## CsPbI$_3$ (#63)
r²SCAN results
mean atomic volume: 47 Å³ per atom
experimental value: CsPbI3 (Pnma): volume 44.51 Å³/atom (295 K, diffraction)

## Zr2PtPd (Amm2)
HISS results
DOS within ~0.2 eV of E$_F$: 0.350 states/eV per atom
Fermi velocity averaged over the Fermi surface: 4.734 10⁵ m/s

## Ti$_3$Mo$_2$Al (#123)
r²SCAN results
mean atomic volume: 16 Å³ per atom

## ordered Mg$_{0.5}$Zn$_{0.5}$O (#186), 9 GPa
LDA results
theoretical band gap E$_g$: 1.8 eV
experimental value: Mg0.5Zn0.5O (alloy): band gap 4.5 eV (film, metastable solid solution)